Within HSE06+D3, HfZrBr8 (P2) is found to have a V/N of 34.7 Å3/atom.

CaMgIn (P4/nmm) was studied in DFT-PBEsol, where its lowest zone-center optical phonon frequency (negative if imaginary) equals 70.88 cm^-1.

Ca3LaY3O9 (R3) was studied in MACE-MPA-0+D3(BJ) (machine-learned potential), where its bulk elastic modulus equals 104 GPa.

Within DFT-HSE06, BaLa (P-6m2) is found to have a calculated band-gap energy of 0.00 eV.

Experiment gives GaAs (F-43m) a volume of 22.59 Å³/atom (diffraction). Within r2SCAN+D3(BJ), zinc-blende gallium arsenide (F-43m) is found to have a V/N of 22.6 Å3/atom.

YCo2Si2 (I4/mmm) was studied in DFT-r2SCAN, where its phonon resistivity ρph perpendicular to c at T = 300 K equals 16.54 μΩ·cm, its phonon-induced electrical resistivity in the c direction at 300 K equals 7.927 μΩ·cm, its electron-phonon coupling parameter equals 0.171 and its mean free path of electrons at 300 K equals 13.03 nm.

NaAlP2Se3S3 (P1) was studied in r2SCAN+D3(BJ), where its formation energy from the elements equals -0.71 eV per atom.

Cd3SnTe4 (I-42m) was studied in mBEEF, where its hole effective mass (harmonic mean over directions) equals 0.669 m_0.

NbRuPtPd (Pmmm) was studied in DFT-HSE06, where its calculated band-gap energy equals 0.00 eV.

Within WC, TaMn4Ru (F-43m) is found to have a density of states N(E) averaged over approximately EF ± 0.2 eV of 0.962 states/eV per atom.

Within TM, Y3AlN (Pm-3m) (-1.6% biaxial strain in the (111) plane) is found to have a V/N of 20.9 Å3/atom.

Experiment gives BaCo1.5Ir0.5As2 (alloy, I4/mmm) a Debye temperature of 297 K (calorimetric, T^3 term of relaxation heat capacity). Ba2Co3IrAs4 (C222) was studied in DFT-PBEsol (remark: doubtful: it relaxed to a cell whose proportions differ from the given one's by over 8%), where its energy of mixing ΔE_mix (reference states: BaIr2As2 and BaCo2As2, both in space group I4/mmm) equals 0.519 meV atom⁻¹, its Hill-averaged Poisson ratio equals 0.277, its speed of sound (longitudinal, polycrystalline) equals 4.215 km/s, its transverse sound velocity vt of the polycrystalline aggregate equals 2.342 km/s and its Debye temperature derived from elastic moduli equals 289.7 K.

Ta2W2Cu (I4/mmm) was studied in DFT-PBEsol, where its second-order elastic constant C33 equals 303.6 GPa, its second-order elastic constant C44 equals 100.1 GPa, its Hill-averaged Poisson ratio equals 0.342, its speed of sound (longitudinal, polycrystalline) equals 4.633 km/s, its transverse sound velocity vt of the polycrystalline aggregate equals 2.270 km/s and its Debye temperature derived from elastic moduli equals 303.4 K.

In the lab, Ni3Fe (Pm-3m) shows a = 3.54 Å (L1_2). Within DFT-r2SCAN, L12 Ni3Fe (Pm-3m) is found to have a ρ of 8.876 g cm⁻³, a mean NN distance of 2.485 angstrom, a unit-cell edge length a of 3.514 angstrom and a mean distance d_avg of the 12 nearest atoms from the Fe site of 2.485 angstrom.

Mo3Ru2Ni (P-6m2) was studied in HSEsol, where its lowest zone-center optical phonon frequency (negative if imaginary) equals 67.36 cm^-1.

In the lab, BiVO4 (Pbcn) shows a volume of 13.44 Å³/atom (diffraction). tetragonal scheelite bismuth vanadate was studied in HSEsol, where its V/N equals 12.3 Å3/atom.

Within DFT-HSE06, CoMoN2 (P63/mmc) (remark: doubtful) is found to have a calculated band-gap energy of 0.32 eV.

In4AuSb5 (Imm2) was studied in DFT-r2SCAN, where its ρ equals 6.187 g cm⁻³, its mean NN distance equals 2.771 angstrom, its unit-cell edge length a equals 4.618 angstrom, its lattice parameter b equals 23.05 angstrom, its c lattice constant equals 6.379 angstrom and its mean distance d_avg of the 4 nearest atoms from the Au site equals 2.674 angstrom.

NbIr5 (Cmmm) was studied in MACE-MPA-0 (machine-learned potential), where its V/N equals 15.0 Å3/atom.

Within DFT (LDA), cubic double perovskite Ba2ScTaO6 is found to have a formation energy from the elements of -3.63 eV per atom.

Au6InSn (Fm-3m) was studied in rev-vdW-DF2, where its density of states N(E) averaged over approximately EF ± 0.2 eV equals 0.335 states/eV per atom.

In experiments on WB2 (P63/mmc), the band gap is 0 eV (metallic, no gap). Within rSCAN, tungsten diboride (WB2) (R-3m) is found to have a calculated band-gap energy of 0.00 eV.

Within DFT-PBEsol, Zn5S4Te (Imm2) is found to have a transverse sound velocity vt of the polycrystalline aggregate of 2.620 km/s and a Debye temperature derived from elastic moduli of 317.2 K.

Within DFT-PBEsol, Rb4SeTe (R-3m) is found to have a static dielectric constant ε0 of 6.2.

Ag2Ni3Zn (P4/mmm) was studied in r2SCAN+rVV10, where its formation energy from the elements equals 0.14 eV per atom.

Within DFT (LDA), ZnIn2SnN4 (I-4) is found to have a V/N of 14.1 Å3/atom.

MgGa2SnN4 (I-42m) was studied in N12, where its calculated minimum vertical band gap equals 1.369 eV.

As measured, ZnS0.4Se0.6 (alloy, F-43m) has a band gap of 2.83 eV (film, optical transmittance). Within DFT-HSE06, Zn5S2Se3 (Imm2) is found to have a calculated band-gap energy of 2.67 eV.

Within DFT-r2SCAN, stannite Cu2HgGeS4 (I-42m) (+1% biaxial strain in the (110) plane, other dimensions held) is found to have a strain energy per atom of 2.144 meV atom⁻¹ and an average in-plane stress (σxx + σyy)/2 (tensile > 0) of 1.687 GPa.

Experimentally, ZnTe (F-43m) has a band gap of 2.25 eV (zinc blende). Within GW (G₀W₀@r2SCAN), zinc-blende ZnTe is found to have a calculated band-gap energy of 2.45 eV.

Within DFT-PBEsol, Pt2Rh3Al5 (P4/mmm) (remark: without LO-TO splitting) is found to have a highest Γ-point phonon frequency of 374 cm^-1.

TaTi2SiC4 (P3m1) (under uniaxial strain of -0.8% in the [0001] direction) was studied in MACE-MPA-0 (machine-learned potential), where its strain energy per atom equals 0.490 meV atom⁻¹ and its σ_uniaxial (tensile > 0) equals -1.511 GPa.